In experiments on MgO (rocksalt, Fm-3m) at ambient pressure, the highest zone-centre phonon is 396.5 cm⁻¹ (single crystal, 295 K, infrared reflectance). At the PBEsol level, wurtzite MgO in P63mc (at 3 GPa) (remark: without LO-TO splitting) shows an ω_max(Γ) of 553 cm-1. According to rev-vdW-DF2, tetragonal zinc lead oxide (ZnPbO2) in No. 99 (uniaxial strain ε = -1% along [100]) has a lattice parameter c of 4.076 Å, a crystal density of 7.723 g/cm3, a mean NN distance of 2.115 Å, a min. O–1NN distance of 2.019 Å, a maximum first-shell bond length around oxygen of 2.048 Å and an average Poisson strain of 0.526 %. According to LAK, In4PAs3 in R3m (remark: doubtful: it includes the strain energy of another functional's geometry) has a formation energy of -0.43 eV per atom. At the LDA level, cubic potassium lanthanum titanium oxide (KLaTi2O6) in No. 225 shows a theoretical energy gap of 1.78 eV. Experimentally, unstrained TeO3 (R-3c) has a = 4.901, c = 13.03 Å (powder X-ray diffraction) and a density of 5.08 g/cm³ (288 to 298 K). According to PBEsol, beta-TeO3 (-1.5% equibiaxial strain in (0001)) has a cell parameter a of 4.891 Å, a lattice parameter c of 13.27 Å, a crystal density of 6.367 g/cm3, a mean NN distance of 1.933 Å, a min. Te–1NN distance of 1.933 Å and a maximum first-shell bond length around tellurium of 1.933 Å. At the PBE+D3 level, a sheet of thallium gallium telluride (TlGaTe2) (remark: without LO-TO splitting) shows an ω_max(Γ) of 201 cm-1. At the rSCAN level, AgBiAsI in Pm (at 1.5 GPa) shows a near-Fermi-level density of states (DOS, window half-width ≈ 0.2 eV) of 0.251 states/eV per atom. According to PBEsol, orthorhombic MgSO4 in No. 63 (uniaxial strain ε = +2.4% along [010]) has an energy difference ΔE with respect to the unstrained lattice of 1.954 meV per atom and a uniaxial stress (tension positive) of 2.777 GPa. According to PET-OMat-S (machine-learned potential), monoclinic HfSiGe2 in No. 6 (remark: doubtful: the cell's symmetry or starting geometry may have kept it from a lower structure) has a formation energy of 0.06 eV per atom. According to rVV10, trigonal tungsten molybdenum nitride (W2MoN3) in No. 156 (+2% equibiaxial strain in (0001)) has a near-Fermi-level density of states (DOS, window half-width ≈ 0.4 eV) of 0.750 states/eV per atom and a mean in-plane normal stress in the tension-positive convention of 6.592 GPa. According to rev-vdW-DF2, rhombohedral Bi3SbTe6 in No. 160 (-1.5% equibiaxial strain in (0001)) has an energy difference ΔE with respect to the unstrained lattice of 3.233 meV per atom and a mean in-plane normal stress in the tension-positive convention of -0.961 GPa. At the PBE level, RhPtO4 in Pmmm (+1.2% biaxial strain in the (001) plane) shows a theoretical energy gap of 0.00 eV.